Simulation summary

ZrSeTe (P63mc) by DFT-LDA -> V/N 26 Å3/atom
ordered GaSe0.5S0.5 (P63mc, no. 186), uniaxial [1-100] strain of -1% by PBE+D3 -> hole effective mass m_h* harmonically averaged over directions 0.321 m_e, total energy per atom referenced to zero strain 0.692 meV/atom, uniaxial stress σ (positive in tension) -0.867 GPa
Si3GeN4SeO (P1, no. 1), under biaxial strain of +1.5% in the (100) plane by DFT (PBEsol) (remark: doubtful: the cell isn't fully relaxed) -> m_e* 0.42 m_e
VHf2NbO8 (I-4, no. 82) by r2SCAN meta-GGA -> magnetic moment 0.2 μ_B/atom
NaSn2As2 (R-3m) by DFT (PBEsol) -> V/N 25 Å3/atom [experimental value: volume 25.55 Å³/atom (diffraction)]
Pb2SnTiO6 (P4mm) by DFT (PBEsol) -> V/N 13 Å3/atom
VPtS4 (P2/m, no. 10) by PBE+D3(BJ) -> V/N 17 Å3/atom
ordered Ti0.5Zr0.5O2 (R-3m, no. 166) by DFT (PBEsol) -> formation enthalpy -3.2 eV/atom [experimental value: ZrTiO4 (alloy, Pbcn): formation enthalpy -2024 kJ/mol (298.15 K, oxide-melt solution calorimetry)]
C15 HfZn2 (Fd-3m) by DFT-LDA -> N(E) within ~0.2 eV of E_F 1.107 states/eV per atom
TaWCSi (C2/m) by DFT (PBEsol) -> V/N 13 Å3/atom
Co3NiSi4 (R3, no. 146) by DFT (PBEsol) -> N(E) within ~0.2 eV of E_F 0.403 states/eV per atom
Nb5C2N3 (R-3m, no. 166), under biaxial strain of +1.2% in the (0001) plane by DFT (PBEsol) -> strain along the (0001) plane normal -1.215 %
Sc2Ge2Te5 (P-3m1, no. 164), +2% (0001) biaxial strain, out-of-plane dimension fixed by rev-vdW-DF2 -> total energy per atom referenced to zero strain 6.652 meV/atom, ⟨σ_∥⟩ (tension positive) 1.817 GPa
TaGe (P63/mmc) by DFT (PBE) (remark: without LO-TO splitting) -> top zone-centre optical mode 274 cm^-1
Ca2RuNbO6 (I4/m, no. 87) by DFT (PBE) -> formation enthalpy -2.4 eV/atom
ordered W0.5Mo0.5O3 (P4/mmm, no. 123), under 4 GPa by DFT (PBEsol) -> relative volume variation -1.627 %
HfSn3S7Se, sheet by DFT (PBE) -> average in-plane Young's modulus Y_2D 59.08 N/m
ordered Cs0.5Li1.5O (P-3m1, no. 164) by DFT (PBE) -> stiffness matrix element C11 14.91 GPa, stiffness matrix element C12 13.95 GPa, stiffness matrix element C13 6.38 GPa, stiffness matrix element C33 11.17 GPa, stiffness matrix element C44 2.24 GPa
WSnSe4 (P-6m2, no. 187) by vdW-DF-cx -> calculated energy band gap 0.0 eV
cubic SrTiO3, uniaxial [111] strain of -1.5% by rigid-ion Morse (force field) -> total energy per atom referenced to zero strain 2.612 meV/atom, uniaxial stress σ (positive in tension) -4.632 GPa
ordered In0.5Ga0.5Te (P4/mmm, no. 123) by DFT-LDA -> K_0 55 GPa
TiMoN2 (R-3m, no. 166) by optB88-vdW -> N(E) within ~0.2 eV of E_F 0.564 states/eV per atom, average band velocity magnitude at E_F 5.159 10⁵ m/s
ordered Hg0.5Zn0.5Se0.5Te0.5 (R3m, no. 160) by DFT-LDA -> K_0 56 GPa
In3AlP4 (P-43m), +1.2% biaxial strain in the (001) plane by SevenNet-0 (machine-learned potential) -> V/N 25 Å3/atom
LiInO2 (P4/nmm), +1.5% biaxial strain in the (001) plane, other dimensions held by DFT-LDA -> total energy per atom referenced to zero strain 3.551 meV/atom, ⟨σ_∥⟩ (tension positive) 3.299 GPa
Zn2AsBr (R3m, no. 160), uniaxial [11-20] strain of +1.5% by PET-OMAD-S (machine-learned potential) -> lowest optical phonon frequency at Γ (imaginary shown as negative) 37.53 cm^-1
Hf2SnO6 (P-3m1, no. 164), under 10 GPa by DFT (PBEsol) -> m_e* 0.63 m_e
MgAg2SiS4 (P1, no. 1) by optB88-vdW -> hole effective mass m_h* harmonically averaged over directions 0.643 m_e
monoclinic RbTaO3 (C2/m, no. 12), +3.6% [010] uniaxial strain, lateral dimensions fixed by DFT (PBEsol) (remark: doubtful) -> hole effective mass m_h* harmonically averaged over directions 5.518 m_e
Sc2LuAlO6 (R3, no. 146) by DFT (PBE) (remark: without LO-TO splitting) -> top zone-centre optical mode 632 cm^-1
CoPt2Ni (Cm) by EAM (force field) -> V/N 13 Å3/atom
NiCo2Te4 (Fd-3m, no. 227) by DFT (PBEsol) -> K_0 102 GPa